Task: estimate the PBE result for the neutral point defect V_Sb in Ga2Al2P3Sb (space group R3m) (32-atom supercell, elemental reference states) (remark: doubtful).
Answer: ΔEf 2.13 eV

Q: What does PBEsol give for InGa3AlPAs4 (space group Cm)?
A: The ΔHf is -0.32 eV per atom.

Task: estimate the PBE result for N substituting for O (next to 1 Fe and 2 Nb) in FeNbO4 (space group Cmmm) (1 in 24).
Answer: ΔE_sub 3.94 eV

Task: estimate the PBE result for the point defect C_N in willemite-II Si3N4 (space group I-43d) (dopant: C, 6.25%) (remark: doubtful).
Answer: M_tot per cell 1 μ_B and largest on-site spin moment 0.376 μ_B

Q: What does r²SCAN give for a (11-20)-oriented surface of Mo3CrN4 (space group P-6m2) (7.0 Å thick) (remark: doubtful: it includes the strain energy of another functional's geometry)?
A: The surface formation energy is 2.46 J/m².

Task: estimate the r²SCAN+D4 result for a sheet of CdCl2 (space group R-3m) (5 layers).
Answer: calculated minimum direct energy gap 4.234 eV
In the lab, bulk CdCl2 (R-3m) shows a band gap of 6.4 eV (single crystal, near-normal-incidence reflectance).

Task: estimate the PET-OMat-S+D3(BJ) (machine-learned potential) result for a sheet of Ta2Mo2O11 (space group R-3m) (2 layers).
Answer: cleavage energy 0.43 J/m²

Q: What does LDA give for Ni2SiO4 spinel (remark: doubtful)?
A: The magnetic moment is 0.57 μB/atom.

Q: What does PBEsol give for a (110)-oriented surface of B2 HfRu (9.1 Å thick)?
A: The calculated Eg is 0.00 eV.

Q: What does PBEsol give for a (100)-oriented surface of PtPdGe2 (space group Pmn21) (3.7 Å thick)?
A: The surface formation energy is 1.03 J/m².

Q: What does MACE-MPA-0+D3(BJ) (machine-learned potential) give for Ca2TiSnO6 (space group R3)?
A: The V/N is 12.9 Å^3/atom.

Task: estimate the r²SCAN+rVV10 result for a 2D sheet of Ti3SnS8.
Answer: ionization energy 6.49 eV

Q: What does PBE give for the neutral point defect Sn_Ge in GeSiCSn (space group R3m) (28-atom supercell, -2% in-plane biaxial strain, (0001)-oriented in the ordered crystal's frame)?
A: The electronic DOS in a window of about ±0.4 eV centered on the Fermi energy is 0.099 states/eV per atom.

Task: estimate the PET-OMat-S (machine-learned potential) result for Cu5NiAl2 (space group Pn-3m).
Answer: isotropic shear modulus μ (Hill approximation) 39.24 GPa, Young's modulus (Voigt–Reuss–Hill average) 107.8 GPa, highest Gamma-point phonon wavenumber of the calculated cell 315.1 1/cm and ΔE_mix vs. Fm-3m Cu3Al and Fm-3m Ni3Al -13.62 meV per atom

Q: What does Tersoff (force field) give for the (11-20) surface of CSi7 (space group P3m1) (9.1 Å film)?
A: The surface formation energy is 0.77 J/m².

Task: estimate the PBEsol result for the neutral point defect V_Si (next to 3 Ge and 1 Si) in ordered Ge0.25Si0.75 (space group R3m) (biaxial ε∥ = +1% in (0001) ({111} in cubic indices), 52 atoms/cell, Si-rich chemical potentials) (remark: doubtful).
Answer: ΔEf 2.87 eV